1. CaCd₂ZnTe₄ in R3m, no. 160: HISS computed smallest direct gap 1.958 eV, hole mass (harmonic mean over directions) 0.441 m_e
2. PbTiF6 in Fm-3m: HISS computed smallest direct gap 5.988 eV
3. ordered Si₀.₁Ge₀.₉ in I4̄m2, no. 119: DFT-HSE06 computed smallest direct gap 0.961 eV, hole mass (harmonic mean over directions) 0.093 m_e
4. GeCu₂O₄ in Fddd, no. 70, (110) in-plane biaxial strain of +2%: DFT-HSE06 computed smallest direct gap 3.675 eV, largest spin moment on one atom 0.760 μB, energy relative to the unstrained cell 4.359 meV/atom, mean in-plane stress, positive in tension 3.139 GPa [observed: GeCu2O4 (I41/amd): ordered moment = 0.89 μB (for Cu, roughly, at 2 K, by neutron diffraction, on a powder)]
5. Zn4S3Se in P-4m2: DD-r²SCANH+SOC computed smallest direct gap 3.456 eV
6. InGa₂AlP₄ in P4̄2m, no. 111: DD-r²SCANH computed smallest direct gap 2.270 eV
7. Bi₃SbO₂Te₄ in Cm, no. 8: evGW@r²SCAN computed smallest direct gap 1.363 eV
8. Cd₂SnSSe₂ in P3m1, no. 156: HSE03 computed smallest direct gap 1.701 eV, hole mass (harmonic mean over directions) 0.591 m_e
9. CsCdAs in P4/nmm, no. 129: TASK computed smallest direct gap 0.993 eV
10. MgGePAs in I2₁2₁2₁, no. 24: TASK computed smallest direct gap 2.321 eV
11. Na₂CaGeCl₆ in R3, no. 146: DFT-HSE06 computed smallest direct gap 5.069 eV
12. ordered Ga₀.₂₅Al₀.₇₅N in R3m, no. 160, pressurized to 8 GPa: vdW-DF-C09 computed smallest direct gap 3.526 eV [observed: Ga0.25Al0.75N (alloy, wurtzite, P63mc): band gap = 5.25 eV (film, 300 K, deep-UV photoluminescence)]